Calculated properties

Formula & Symmetry & Case & Theory & Calculated band gap [eV] & measured \\
\hline
Ta3Nb5 & P4/mmm & - & HSE & 0.00 & - \\
Sr4TaSbN2O6 & Amm2 & - & GGA-PBEsol & 2.64 & - \\
Sr$_2$TiMnSe$_6$ & P$\bar{3}$m1 & - & HSE & 0.00 & - \\
Ta$_4$WMo & P4/mmm & - & HSE & 0.00 & - \\
ZnCd$_2$Hg$_2$Se$_2$Te$_3$ & Cm & - & revM06 & 2.03 & - \\
YPd6Zn5 & Cmmm & (010) surface, 12.3 Å film & GGA-PBEsol & 0.00 & - \\
Al$_2$PAs & R$\bar{3}$m & (11$\bar{2}$0) surface, 5.4 Å film & SCAN+rVV10 & 0.00 & - \\
La$_2$Zr$_3$Zn$_2$ & - & thin (11$\bar{2}$0)-oriented layer, about 8 Å thick (on the ordered crystal's own axes), with Lu for the outermost La & BEEF-vdW & 0.00 & - \\
ZrHf$_2$Se$_5$S & Cm & - & r²SCAN+D3(BJ) & 0.82 & - \\
AuSn$_3$Sb & P2$_1$/c & (010) surface, 4.5 Å film & HSE & 0.00 & - \\
L12 ytterbium trialuminide & - & - & HSE & 0.00 & band gap = 0 eV (a metal, no gap) \\
Fe$_2$NiGa & I4/mmm & - & HSE & 0.00 & - \\
Ba$_6$Sr$_8$Ca & R$\bar{3}$ & - & sX-LDA & 0.00 & - \\
ZrMnPt$_2$ & I$\bar{4}$m2 & (100) surface, 3.9 Å film & vdW-DF-C09 & 0.00 & - \\
Mg$_2$ScSn$_3$ & - & thin (100)-oriented layer, about 9 Å thick ({110} on the underlying tetragonal axes), with In for the outermost Mg & r²SCAN & 0.00 & - \\
MnHgSe$_2$ & R$\bar{3}$m & (11$\bar{2}$0) surface, 6.7 Å film & HSE & 0.00 & - \\
CsVMo2O8 & P-3m1 & (10-10) surface, 4.9 Å film & HISS & 2.82 & - \\
La3Ga6SiGe5 & R3 & - & HSE & 0.00 & - \\
Pt$_3$Cu$_2$ & P$\bar{3}$m1 & (10$\bar{1}$0) surface, 9.4 Å film & HSE & 0.00 & - \\
ZnCdHg4S2Se4 & Cm & - & GGA-PBEsol & 0.00 & - \\
cherepanovite (rhodium monoarsenide) & - & - & r²SCAN+rVV10 & 0.00 & band gap = 0 eV (B31, a metal, no gap) \\
Cd$_6$S$_5$Se & C222 & - & HSE & 1.96 & - \\
SrMg$_2$PtGe & I4mm & (100) surface, 8.8 Å film & HSE & 0.00 & - \\
In$_3$GaTeSe$_3$ & Pm & - & HSE06+D3 & 1.00 & - \\